monoclinic Fe3Se4 (C2/m) (spins alternating (010) planes) was studied in r²SCAN (remark: doubtful: it includes the strain energy of another functional's geometry), where its total energy with respect to the ferromagnetically initialised solution equals -42.15 meV per Fe atom.
tetragonal NbNO (I4_1md, no. 109) (-1% uniaxial strain along [110]) was studied in GGA-PBEsol, where its elastic strain energy equals 0.728 meV atom⁻¹ and its uniaxial stress (tension positive) equals -1.728 GPa.
tetragonal KSrBr3 (P4/mbm, no. 127) (on the lattice of KSrCl3) was studied in GGA-PBE, where its electron effective mass m* equals 0.38 m_e.
Within GFN1-xTB (tight binding), 2H-SiC (P63mc) (+1% biaxial strain in the (0001) plane) is found to have an elastic strain energy of 3.389 meV atom⁻¹ and a ⟨σ∥⟩ (tension positive) of 4.723 GPa.
orthorhombic Ru3Cu (Pmm2, no. 25) was studied in GGA-PBEsol, where its formation energy equals 0.24 eV/atom.
Within GGA-PBEsol, cubic LiAgAuSn (F-43m, no. 216) is found to have a formation energy of -0.31 eV/atom.
ZnAl2O4 spinel (Fd-3m) was studied in GLLB-SC, where its electron effective mass m* equals 0.39 m_e.
ferroelectric lithium metaniobate (-2% uniaxial strain along [1-100]) was studied in r²SCAN, where its harmonic mean of the directional hole effective masses equals 1.892 m_e, its elastic strain energy equals 2.432 meV atom⁻¹ and its uniaxial stress (tension positive) equals -3.725 GPa.
monoclinic CoNi3Ge2Si2 (Pm, no. 6) (+1.5% uniaxial strain along [001], other dimensions held) was studied in r2SCAN+rVV10, where its average DOS within approximately ±0.2 eV of the Fermi level equals 0.291 states/eV per atom.
Within PET-OMat-S (machine-learned potential), rhombohedral In2Al2SbAs3 (R3m, no. 160) is found to have a B0 of 51 GPa.
tetragonal NaScTe2 (I4/mcm, no. 140) was studied in GGA-PBEsol, where its mass per unit volume equals 4.505 g/cc, its average nearest-neighbor distance equals 2.969 Å, its lattice parameter a equals 8.049 Å, its unit-cell edge length c equals 7.352 Å and its mean distance between the scandium site and the 4 closest atoms equals 2.803 Å.
trigonal ZrMoN2 (P-3m1, no. 164) was studied in PET-OMat-S (machine-learned potential), where its mean atomic volume equals 11.2 Å^3/atom.
bcc Fe (Im-3m) (started as Fmmm) was studied in EAM (force field), where its mean atomic volume equals 11.8 Å^3/atom. In the lab, Fe (Im-3m) shows a volume of 11.84 Å³/atom (diffraction).
Within GGA-PBEsol, cubic Cu3AgBr4 (P-43m, no. 215) is found to have a frequency of the lowest Γ-point optical mode (negative values denote imaginary frequencies) of 27.40 cm-1.
orthorhombic BaCaZr2O6 (Pmm2, no. 25) was studied in MACE-MPA-0 (machine-learned potential), where its mean atomic volume equals 15.1 Å^3/atom.
Within GW (G0W0 from PBEsol), rhombohedral InGa4AlP6 (R3, no. 146) (+2% biaxial strain in the (0001) plane) is found to have a theoretical minimum direct energy gap of 1.687 eV.
hexagonal HfVAlC (P-6m2, no. 187) (P3m1 order with 0% unlike pairs) was studied in GGA-PBE, where its mass per unit volume equals 7.670 g/cc, its average nearest-neighbor distance equals 2.324 Å, its lattice parameter a equals 3.138 Å and its unit-cell edge length c equals 27.25 Å.
Within PET-OMAD-S (machine-learned potential), hexagonal TaNbC2 (P-6m2, no. 187) (P-6m2 order with 25% unlike pairs) is found to have a mean atomic volume of 11.3 Å^3/atom.
Within CHGNet 0.3.0 (machine-learned potential), orthorhombic CaFeOS (Cmc2_1, no. 36) (-0.5% biaxial strain in the (001) plane) (remark: doubtful: it relaxed to a cell whose proportions differ from the given one's by over 8%) is found to have an elastic strain energy of 0.151 meV atom⁻¹ and a ⟨σ∥⟩ (tension positive) of -0.302 GPa.
hexagonal Sc2AgTiN4 (P-6m2, no. 187) (-1.5% biaxial strain in the (0001) plane) was studied in GGA-PBE, where its average DOS within approximately ±0.2 eV of the Fermi level equals 0.149 states/eV per atom, its elastic strain energy equals 6.084 meV atom⁻¹ and its ⟨σ∥⟩ (tension positive) equals -4.972 GPa.
Within PET-OMat-S (machine-learned potential), trigonal MnFe2 (P-3m1, no. 164) (-1% biaxial strain in the (0001) plane) is found to have a mean atomic volume of 11.0 Å^3/atom.
Within PET-OMAD-S+D3(BJ) (machine-learned potential), MoSTe (R3m) (at 2 GPa) (remark: without LO-TO splitting) is found to have a highest Γ-point phonon frequency of 416 cm-1.
Within GGA-PBEsol, cubic perovskite lanthanum aluminium oxide (-3% uniaxial strain along [111]) is found to have a frequency of the lowest Γ-point optical mode (negative values denote imaginary frequencies) of 149.4 cm-1.
KF (Fm-3m) was studied in PBE+D3(BJ), where its mean atomic volume equals 19.0 Å^3/atom. In experiments on it, the volume is 19.11 Å³/atom (diffraction).